Simulation summary

Sn4S5Se3 in R3m, under uniaxial strain of -1.5% in the [1-100] direction by LDA (remark: doubtful: the gap is so narrow that the bands may be inverted) → CBM effective mass 0.31 m_0
MgZnO2 in P-4m2 by rigid-ion Morse (force field) → average volume per atom 11.9 Å³/atom
Cd2Zn3SeTe4 in R3m by GGA-PBEsol → hole conductivity effective mass (directional harmonic mean) 0.212 m_0
TaNbO5 in Pmn21 by SCAN → formation energy per atom -3.02 eV/atom
hafnium(IV) silicate in F-43m by GGA-PBE → average volume per atom 23.5 Å³/atom; vs lab value: HfSiO4 (I41/amd): volume = 10.73 Å³/atom (diffraction)
K2NiF4-type calcium orthosilicate in I4/mmm, under biaxial strain of +2% in the (110) plane by r²SCAN → CBM effective mass 0.64 m_0
body-centered cubic elemental sodium by r²SCAN → average volume per atom 38.5 Å³/atom; vs lab value: volume = 37.71 Å³/atom (5 K, diffraction)
Ge2InGaSe5 in P3m1 by LDA → formation energy per atom -0.35 eV/atom
L10 NiFe in P4/mmm, under 10 GPa by GGA-PBEsol → lowest zone-center optical phonon frequency (negative if imaginary) 228.6 cm^-1
sodium hydrogen fluoride in R-3m by GGA-PBE (remark: without LO-TO splitting) → highest optical phonon frequency at Γ 1475 cm^-1; vs lab value: highest zone-centre phonon = 1500 cm⁻¹ (A2u, HF2 asymmetric stretch, broad band, vibrational and neutron spectroscopy)
AlInGa2Zn2O8 in Pm, -1.5% [100] uniaxial strain, lateral dimensions fixed by GGA-PBEsol → elastic strain energy 2.477 meV/atom, tension-positive uniaxial stress -4.420 GPa
TaNbSb2 in Pc by SevenNet-0+D3(BJ) (machine-learned potential) → lowest zone-center optical phonon frequency (negative if imaginary) 27.34 cm^-1
Pb3Zn3S2Se4 in P4mm by PET-MAD-S 1.6 (machine-learned potential) → formation energy per atom -0.53 eV/atom
rocksalt cadmium(II) telluride by GGA-PBE → total DOS at the Fermi energy 0.523 states/eV per atom, average v_F 4.928 10⁵ m/s
In6PAs5 in Cm, under biaxial strain of -4.5% in the (100) plane by r²SCAN → elastic strain energy 31.83 meV/atom, average of the two in-plane principal stresses (tension taken as positive) -4.242 GPa
Cd2MnVO6 in Cmcm by PBE+U → net spin moment 0.00 Bohr magnetons per atom